Calculated properties

[vdW-DF3-opt2] rock-salt NaF in No. 225: E_f = -2.86 eV atom⁻¹; vs measured: formation enthalpy = -569 kJ/mol (298 K)
[RPBE] scheelite-type CaMoO4 in I41/a: unit-cell edge length a = 5.363 angstrom, c = 11.853 angstrom; vs measured: a = 5.226, c = 11.43 Å (scheelite, 298 K, X-ray diffraction)
[optB86b-vdW] GdPd in No. 63: V/N = 22.5 Å3/atom; vs measured: volume = 22.41 Å³/atom (diffraction)
[vdW-DF-cx] La3Ni in Pnma: unit-cell edge length a = 7.031 angstrom, unit-cell parameter b = 10.001 angstrom, c = 6.466 angstrom
[vdW-DF-cx] ErCl₃ in No. 12: E_f = -2.45 eV atom⁻¹; vs measured: formation enthalpy = -237.69 kcal/mol (298 K, solution calorimetry)
[rev-vdW-DF2] γ-CuCl: elastic tensor component C33 = 60.0 GPa, elastic tensor component C44 = 11.5 GPa, elastic tensor component C66 = 11.5 GPa; vs measured: C44 = 14.5 GPa (cubic)
[rVV10] double perovskite Ba₂MgWO₆: V/N = 13.7 Å3/atom; vs measured: volume = 13.35 Å³/atom (diffraction)
[r2SCAN] LuFe₂O₄ in No. 166: unit-cell edge length a = 3.427 angstrom, c = 24.921 angstrom; vs measured: a = 3.441, c = 25.28 Å (diffraction)
[r2SCAN] C15 LuFe2 in Fd-3m: V/N = 15.8 Å3/atom
[r2SCAN] NH6AsO4 in I-42d: electronic part of the relative permittivity (ε_el) = 2.47
[r2SCAN] AuSe in No. 12: calculated band gap = 0.19 eV; vs measured: band gap = 0.6 eV (α, bulk)
[HSEsol] sanmartinite (ZnWO₄) (remark: of the electrons alone, at long wavelengths): optical refractive index = 2.13, n_max − n_min = 0.135; vs measured: refractive index = 2.19 (single crystal, at 633 nm)